Calculated properties

LiCuBe6Al [I41md] | r²SCAN | incompressibility 111 GPa
RbNi2GaO6 [C2/m] | r²SCAN+U | incompressibility 70 GPa
Co2BC [Amm2] | r²SCAN | incompressibility 234 GPa
Ag2O3 [Fdd2] | r²SCAN+rVV10 | incompressibility 106 GPa
NbSe [R-3m] | r²SCAN | incompressibility 94 GPa
IrV7O16 [Cmmm] | r²SCAN+U | incompressibility 262 GPa
Li2LuScCO2 [P21/m] | r²SCAN | incompressibility 129 GPa
beta-TeO2 [Pbca] | r²SCAN | incompressibility 41 GPa; vs observed: bulk modulus = 51.3 GPa (orthorhombic)
V2O5 [P21/c] | r²SCAN+U | incompressibility 33 GPa; vs observed: V2O5 (Pmmn): bulk modulus = 50 GPa
CoMoN2 [P63/mmc] | r²SCAN | incompressibility 279 GPa
SnSb2Te4 [P2/m] | r²SCAN+rVV10 | incompressibility 38 GPa; vs observed: SnSb2Te4 (R-3m): bulk modulus = 31.6 GPa (300 K, high-pressure powder XRD)
Ba2InPaS6 [P21/c] | r²SCAN | incompressibility 65 GPa
Li4Zn2GaAl [P-4m2] | r²SCAN | incompressibility 50 GPa
TlGa3Al4I16 [P1] | r²SCAN | incompressibility 6 GPa
NaAlCr4O8 [F-43m] | r²SCAN+U | incompressibility 177 GPa
NbMo2Al [P4122] | r²SCAN | incompressibility 212 GPa
chalcopyrite BeCN2 [I-42d] | r²SCAN | incompressibility 332 GPa
Mn2Al3 [P4132] | r²SCAN | incompressibility 85 GPa
ScZrB2N [R3m] | r²SCAN | incompressibility 222 GPa
BiSb2Te [R3m] | r²SCAN+rVV10 | incompressibility 58 GPa
V3C2P [P63/mmc] | r²SCAN | incompressibility 254 GPa
CuAl4 [I4/mmm] | PBEsol | incompressibility 97 GPa
NaCu3S2 [R-3m] | r²SCAN+rVV10 | incompressibility 27 GPa
Sr7YO8 [Fm-3m] | r²SCAN+rVV10 | incompressibility 105 GPa
SrRhAl4Si2 [R-3m] | r²SCAN | incompressibility 77 GPa
NbTeI [R3m] | r²SCAN+rVV10 | incompressibility 45 GPa
LaY3NiTe4 [R3m] | r²SCAN | incompressibility 65 GPa
Cu3Si [Pm-3m] | PBEsol | incompressibility 167 GPa
Ag2Cr3Hf4Si3O24 [P1] | r²SCAN | incompressibility 75 GPa
Mg3ZnO2(NO3)(OH)3 [P21] | r²SCAN+rVV10 | incompressibility 64 GPa
ScGaNb2O8 [P2] | r²SCAN | incompressibility 195 GPa
NaLaCd2Te2S2 [R-3m] | r²SCAN+rVV10 | incompressibility 40 GPa